Simulation summary

With r2SCAN, we obtain for IrThZn (No. 189) a density of states within about 0.2 eV of the Fermi energy of 0.635 states/eV per atom.
Experimentally, unstrained PbSe (Fm-3m) has a volume of 28.71 Å³/atom (diffraction). With PBE, we obtain for rock-salt PbSe (Fm-3m) (+1.6% biaxial strain in the (001) plane) a V/N of 30.8 A^3/atom.
Calculations on a sheet of TlGaSSe with WC yield a calculated electronic band gap of 1.37 eV.
Calculations on I6NaRbSn2 (No. 123) with HSE06 yield a calculated lowest direct bandgap of 0.953 eV.
With PBE, we obtain for CMnTa (No. 119) (remark: not the ground state) a magnetization M of 0.69 Bohr magnetons per atom.
With PBE, we obtain for In3NiY8 (No. 186) a maximum atom-resolved spin moment of 0.000 μ_B.
Calculations on Ba2O6RuSn (No. 123) with MACE-MPA-0 (machine-learned potential) yield a V/N of 14.2 A^3/atom.
With PBE, we obtain for AlCu3O6Sc2 (No. 12) a ρ_calc of 4.607 g/cm³, a ⟨d_NN⟩ of 1.909 angstrom, a length of lattice vector a of 5.423 angstrom, a unit-cell parameter b of 9.400 angstrom, a unit cell dimension c of 5.990 angstrom and a β angle of the conventional unit cell of 107.7 degrees.
With PBE, we obtain for CaCu4Li (No. 65) a formation energy of -0.12 eV/atom.
Calculations on AuAg3Sn4 (C2/m) with MACE-MPA-0 (machine-learned potential) yield a polycrystalline shear modulus in the Voigt-Reuss-Hill approximation of 8.50 GPa and a Young's modulus (Voigt–Reuss–Hill average) of 24.18 GPa.
Calculations on YNbN2S (P-6m2) (+1% uniaxial strain along [0001]) with PBEsol (remark: doubtful: the gap is so narrow that the bands may be crossed or inverted) yield a calculated lowest direct bandgap of 0.372 eV.
With PBE+D3, we obtain for LuAl3O6 (R3) (remark: doubtful: it includes the strain energy of another functional's geometry) a formation energy of -3.16 eV/atom.
Calculations on a free-standing 2D crystal of Bi4S3Se3 with vdW-DF2 yield an E_vac − E_VBM of 6.52 eV.
Calculations on Fe8Mo3Ti (No. 156) (uniaxial strain ∥ [0001]: -1.5%) with LDA yield a calculated electronic band gap of 0.00 eV.
With PBE, we obtain for BaSr2Ti3O9 (P-3m1) (+1% biaxial strain in the (0001) plane) a relative change in the (0001) interplanar spacing of -0.560 %.
In the lab, Ag (P63/mmc) shows a volume of 18.04 Å³/atom (diffraction). With GFN1-xTB (tight binding), we obtain for 4H-Ag (No. 194) (initial space group P63/mmc) a V/N of 18.9 A^3/atom.
With PW91, we obtain for Au3CuSn4 (No. 10) ((010)-plane biaxial strain: -1.6%) a density of states within about 0.2 eV of the Fermi energy of 0.328 states/eV per atom.
With MACE-MPA-0 (machine-learned potential), we obtain for MoN4NbTi2 (No. 123) a polycrystalline shear modulus in the Voigt-Reuss-Hill approximation of 90.18 GPa, a Young's modulus (Voigt–Reuss–Hill average) of 242.6 GPa, a stiffness matrix element C11 of 417.8 GPa, a stiffness matrix element C12 of 310.3 GPa, a stiffness matrix element C13 of 120.0 GPa and a stiffness matrix element C33 of 435.9 GPa.
With PBEsol+D3(BJ), we obtain for NaIF2 (R-3m) a formation energy of -1.79 eV/atom.
Measurements on Ru (P63/mmc) find a Debye temperature of 555 K (compiled low-temperature limit). Measurements on Ru (hcp, P63/mmc) find a Poisson's ratio of 0.25, a longitudinal speed of sound of 6534 m/s and a transverse speed of sound of 3740 m/s. Calculations on fcc Ru with PBE yield a stiffness matrix element C44 of 249.9 GPa, a Poisson's ratio from the Hill-averaged bulk and shear moduli of 0.244, an aggregate compressional wave velocity V_P of 6.804 km s⁻¹, a polycrystalline transverse sound velocity of 3.957 km s⁻¹ and a θ_D^el of 544.5 K.
In the lab, unstrained O3SrTi (Pm-3m) shows a smallest direct gap of 3.74 eV (photoelectrolysis quantum efficiency). With HSE06, we obtain for cubic O3SrTi ((001) in-plane biaxial strain of +2%, no out-of-plane cell relaxation) a calculated lowest direct bandgap of 3.440 eV.
Calculations on AgBiBr6Cs2 (No. 123) with PBE (remark: doubtful: it includes the strain energy of another functional's geometry) yield a formation energy of -1.17 eV/atom.
Calculations on Co3NiSi8 (No. 166) (uniaxial strain ∥ [1-100]: -1%) with PET-OMAD-S (machine-learned potential) yield a V/N of 12.5 A^3/atom.
In experiments on Ge (P63/mmc), a = 3.986, c = 6.577 Å (nanostructure, synchrotron X-ray diffraction). In experiments on unstrained Ge (Fd-3m), the density is 5.323 g/cm³ (at STP). Calculations on hexagonal-diamond Ge (P63/mmc) (+2.4% uniaxial strain along [11-20]) with PBEsol yield a unit cell dimension c of 6.585 angstrom, a ρ_calc of 5.175 g/cm³, a ⟨d_NN⟩ of 2.462 angstrom, a distance from germanium to the closest atom in its first coordination shell of 2.462 angstrom, a longest Ge bond length in the first coordination shell of 2.479 angstrom and a mean transverse strain ε_trans of -0.425 %.